{"formula": "ordered In0.5Ga1.5O3", "sg": "Cm", "case": "neutral In-on-Ga antisite (site 2 of 3), supercell size: 30 atoms, reference: pure elements", "xc": "MACE-MPA-0 (machine-learned potential)", "formation energy [eV]": 1.39}
{"formula": "Au", "sg": "Fm-3m", "xc": "GGA-PBE", "density of states within about 0.4 eV of the Fermi level [states/eV per atom]": 0.312, "shear modulus (Hill average) [GPa]": 18.61, "Young's modulus (Hill average) [GPa]": 53.46, "elastic constant C11 [GPa]": 155.1, "elastic constant C12 [GPa]": 133.1, "elastic constant C44 [GPa]": 26.45, "measured": "shear modulus = 28.2 GPa (polycrystal), Young's modulus = 79 GPa (annealed), C11 = 186 GPa (single crystal, 298 K, adiabatic), C12 = 157 GPa (fcc, single crystal, 298 K), C44 = 42 GPa (fcc, 298 K)"}
{"formula": "Ti4Co7Ge6", "sg": "Im-3m", "case": "neutral Co-on-Ge antisite, 34-atom cell, from the pure elements", "xc": "PET-OMat-S (machine-learned potential)", "formation energy [eV]": 1.40}
{"formula": "ordered GeSe0.25S0.75", "case": "ultrathin sheet", "xc": "HSE", "calculated band gap [eV]": 1.67}
{"formula": "Sn2S3Se", "sg": "Imm2", "case": "Cl substituting for S (site 2 of 3), 1 in 12", "xc": "r²SCAN", "substitution energy [eV]": -0.34}
{"formula": "Hf2TiCN2", "sg": "P3m1", "xc": "SevenNet-0 (machine-learned potential)", "remark": "without LO-TO splitting", "highest zone-center phonon [cm-1]": 574}
{"formula": "BiSbSe2Te", "sg": "R3m", "xc": "PET-OMAD-S+D3(BJ) (machine-learned potential)", "bulk modulus [GPa]": 48, "measured": "BiSbSe2Te (alloy, R-3m): bulk modulus = 46.5 GPa (high-pressure X-ray diffraction)"}
{"formula": "HfNbTa4Si12", "sg": "I222", "xc": "SevenNet-l3i5 (machine-learned potential)", "volume [Å³/atom]": 14.9}
{"formula": "ordered Mg0.5Zn0.5Cl2", "case": "ultrathin sheet", "xc": "r²SCAN", "ionization potential [eV]": 8.30}
{"formula": "niobium metal (Nb)", "case": "film with its surfaces parallel to the (110) planes, t ≈ 9 Å, outermost Nb atoms replaced with W", "xc": "GGA-PBEsol", "work function [eV]": 4.77}
{"formula": "1T-hafnium(IV) selenide", "sg": "P-3m1", "case": "ultrathin sheet, 4L", "xc": "HSE06@PBE", "ionization potential [eV]": 5.88}
{"formula": "GaSb", "case": "(10-10) film, about 8 Å thick, with As for the outermost Sb", "xc": "GLLB-SC", "calculated smallest direct gap [eV]": 1.337}
{"formula": "α-thallium metal(0001) surface", "case": "d_slab = 11.1 Å", "xc": "PBEsol+SOC", "density of states within about 0.2 eV of the Fermi level [states/eV per atom]": 0.420}
{"formula": "ZrCl3", "sg": "P63/mcm", "xc": "PBE+D3(BJ)", "lattice constant a [Å]": 6.338, "lattice constant c [Å]": 6.008, "measured": "a = 6.36 Å (β-TiCl3 type, X-ray diffraction)"}
{"formula": "ordered Na0.5Li0.5AlO2", "sg": "Pc", "case": "Zn at the Li position, on 1 of 4 sublattice sites", "xc": "GGA-PBE", "calculated widest gap near the Fermi level [eV]": 2.929, "calculated gap between filled and empty levels [eV]": 0.000}
{"formula": "SrCuSb", "sg": "P63/mmc", "case": "S at the Sb position, on 1 of 8 sublattice sites", "xc": "GGA-PBEsol", "remark": "doubtful", "density of states within about 0.4 eV of the Fermi level [states/eV per atom]": 0.263}
{"formula": "hcp scandium", "xc": "GGA-PBEsol", "calculated band gap [eV]": 0.00, "measured": "band gap = 0 eV (a metal, no gap)"}
{"formula": "Ga2AlP3", "sg": "Imm2", "case": "(100) surface, 7.7 Å film", "xc": "RPBE+D3", "surface energy [J/m2]": 0.96}
{"formula": "ordered Ge0.8Si0.2(100) surface", "sg": "C2/m", "case": "5.7 Å slab, dangling bonds saturated with H", "xc": "HSE06@PBE", "calculated band gap [eV]": 2.44, "measured": "bulk Ge0.8Si0.2 (alloy, Fd-3m): band gap = 0.86 eV (single crystal)"}
{"formula": "W4S3O5", "case": "neutral S monovacancy (site 1 of 2) in a sheet, 36 atoms/cell", "xc": "PBEsol0", "calculated widest gap near the Fermi level [eV]": 2.136, "calculated gap between filled and empty levels [eV]": 2.136}
{"formula": "zinc selenate (ZnSeO4)", "sg": "P2/c", "case": "(001) face, d_slab = 9.6 Å", "xc": "WC", "remark": "doubtful: it includes the strain energy of another functional's geometry", "surface energy [J/m2]": 0.01}
{"formula": "In3GaP4", "sg": "P-43m", "xc": "LDA", "remark": "doubtful: it includes the strain energy of another functional's geometry", "energy of mixing from InP and GaP in the F-43m structure [meV/atom]": 16.59}
{"formula": "B2 PdCu(110) surface", "case": "d_slab = 6.4 Å", "xc": "GGA-PBE", "mean distance to the nearest neighbour [Å]": 2.591, "distance between the film's outermost nuclei [Å]": 4.220, "shortest distance between two atoms [Å]": 2.588}
{"formula": "elemental iron (Fe)", "case": "film with its surfaces parallel to the (111) planes, t ≈ 8 Å, outermost Fe atoms replaced with Ru", "xc": "GGA-PBEsol", "work function [eV]": 5.18}
{"formula": "Ru2ZnGe(110) surface", "sg": "P4/mmm", "case": "d_slab = 8.4 Å", "xc": "r²SCAN+rVV10", "work function [eV]": 4.77}
{"formula": "RuNiAl2(110) surface", "sg": "P4/mmm", "case": "d_slab = 10.5 Å", "xc": "GGA-PBE", "density of states within about 0.2 eV of the Fermi level [states/eV per atom]": 0.558}
{"formula": "Si4C3Ge", "sg": "Cm", "case": "As at the C position (site 2 of 3), 16.7% As substitution", "xc": "WC", "density of states within about 0.4 eV of the Fermi level [states/eV per atom]": 0.120}
{"formula": "Y6GaBCPb", "sg": "P4mm", "xc": "PET-OMAD-S (machine-learned potential)", "remark": "doubtful: the cell and its end members may not have kept one structure", "energy of mixing from Y6GaB2Pb and Y6GaC2Pb in the P4/mmm structure [meV/atom]": -0.435}
{"formula": "fcc cobalt metal(111) surface", "case": "d_slab = 10.2 Å", "xc": "revPBE", "magnetic moment [μB/atom]": 1.73}
{"formula": "pyrite-type HAlO2(001) surface", "case": "d_slab = 9.5 Å", "xc": "GGA-PBE", "remark": "doubtful: it includes the strain energy of another functional's geometry", "surface energy [J/m2]": 0.61, "measured": "HAlO2 (boehmite, Cmcm): mean surface energy = 0.5 J/m²"}
{"formula": "chalcopyrite ZGP", "case": "neutral P-on-Ge antisite, supercell size: 32 atoms, reference: pure elements", "xc": "PET-OMat-S+D3(BJ) (machine-learned potential)", "formation energy [eV]": 0.84}
{"formula": "MgZnO2", "sg": "Cm", "case": "neutral O vacancy (next to 1 Mg and 3 Zn), under +3% of biaxial strain in the (11-20) plane, 32-atom cell, from the pure elements", "xc": "LDA", "remark": "doubtful: it includes the strain energy of another functional's geometry", "formation energy [eV]": 5.17}